{"compound": "tetragonal lead titanate", "system": "neutral V_Ti, 30-atom cell, from the pure elements", "method": "PBEsol", "formation energy [eV]": 13.28}
{"compound": "AlAs3GaIn", "space_group": "Cm", "system": "Mg_Ga (site 2 of 2), 1 in 6", "method": "revPBE+D3(BJ)", "remark": "doubtful: it includes the strain energy of another functional's geometry", "substitution energy [eV]": 0.42}
{"compound": "MoSeTe", "space_group": "Pm", "system": "Br_Se (site 1 of 4), 1 in 8", "method": "r2SCAN+D3(BJ)", "substitution energy [eV]": -0.35}
{"compound": "tantalum pentoxide", "space_group": "Pmmn", "system": "(010) surface, 19.5 Å film", "method": "PBEsol", "mean distance to the nearest neighbour [Å]": 1.932, "distance between the film's outermost nuclei [Å]": 17.52, "shortest distance between two atoms [Å]": 1.880}
{"compound": "beryllium telluride", "space_group": "F-43m", "system": "(110) surface, 5.9 Å film", "method": "HSE06@PBE", "ionization energy [eV]": 5.79}
{"compound": "Ga2In2SSe3", "space_group": "P3m1", "method": "PW91", "remark": "doubtful: it includes the strain energy of another functional's geometry", "formation energy [eV/atom]": -0.54}
{"compound": "HfO6RuSr2", "space_group": "I4/m", "system": "Pb_Sr, 1 in 6", "method": "HSE06", "net spin moment of the cell [μB]": 6, "largest spin moment on one atom [μB]": 1.179}
{"compound": "body-centered tetragonal indium", "system": "(101) surface, 16.6 Å film", "method": "PBE", "mean distance to the nearest neighbour [Å]": 3.338, "distance between the film's outermost nuclei [Å]": 13.73}
{"compound": "GeIr", "space_group": "Pnma", "system": "(001) surface, 12.5 Å film", "method": "WC", "work function [eV]": 4.69}
{"compound": "gallium selenide", "system": "isolated sheet", "method": "PBEsol", "electron affinity [eV]": 3.78}
{"compound": "bismuth telluride", "space_group": "R-3m", "system": "isolated sheet, 2 layers", "method": "PBE+D4", "ionization energy [eV]": 4.21, "measured": "Bi2Te3 (R-3m): ionisation energy 5.3 eV (photoemission threshold)"}
{"compound": "GePt2Si", "space_group": "Pmn21", "method": "PET-OMAD-S (machine-learned potential)", "remark": "without LO-TO splitting", "highest zone-center phonon frequency [cm-1]": 392}
{"compound": "CdMg3Te6Zn2", "space_group": "P31m", "method": "PBE", "remark": "doubtful: it includes the strain energy of another functional's geometry", "energy of mixing from MgZnTe2 and MgCdTe2 in the P3m1 structure [meV/atom]": -3.425}
{"compound": "BiHfPd", "space_group": "I4mm", "system": "(110) surface, 9.6 Å film", "method": "PBEsol", "density of states within about 0.2 eV of the Fermi level [states/eV per atom]": 0.682}
{"compound": "Al3N4Sc", "space_group": "Pm-3m", "method": "PBE", "density [g/cm³]": 4.022, "mean distance to the nearest neighbour [Å]": 2.110, "lattice constant a [Å]": 4.219, "mean distance from Sc to its 6 nearest neighbours [Å]": 2.110, "mean distance from Al to its 6 nearest neighbours [Å]": 2.110}
{"compound": "TiPt3Si4", "space_group": "Pm", "system": "Zn substituting for Si (site 2 of 4), 1 in 16", "method": "r2SCAN", "substitution energy [eV]": 0.25}
{"compound": "2H-tantalum disulfide", "space_group": "P63/mmc", "system": "isolated sheet, 4 layers", "method": "WC", "work function [eV]": 6.04, "measured": "TaS2 (P63/mmc): work function 5.6 eV"}
{"compound": "Co3Fe2", "space_group": "I4/mmm", "method": "PBE", "density of states within about 0.4 eV of the Fermi level [states/eV per atom]": 0.784, "spin polarisation near the Fermi level [%]": -59.49, "largest spin moment on one atom [μB]": 2.713}
{"compound": "FeB-type zirconium monogermanide", "method": "PBEsol", "density of states within about 0.2 eV of the Fermi level [states/eV per atom]": 0.227}
{"compound": "Nb6PbSn", "space_group": "Pm-3", "system": "neutral Pb_Nb, 32-atom cell, from the pure elements", "method": "PBE", "formation energy [eV]": 1.22}
{"compound": "RuPdZnPb", "space_group": "P4mm", "method": "PBEsol", "lowest optical phonon at the zone centre (negative if imaginary) [cm⁻¹]": 86.77}
{"compound": "O7ScSi2Y", "space_group": "C2", "system": "Ga_Si, 1 in 6", "method": "vdW-DF-cx", "remark": "doubtful: it includes the strain energy of another functional's geometry", "substitution energy [eV]": 5.41}
{"compound": "Co2MoTa", "space_group": "Pmmm", "system": "(110) surface, 4.3 Å film", "method": "PBE", "work function [eV]": 4.41}
{"compound": "PbS2Sn", "space_group": "P4/mmm", "method": "r2SCAN", "bulk modulus [GPa]": 58}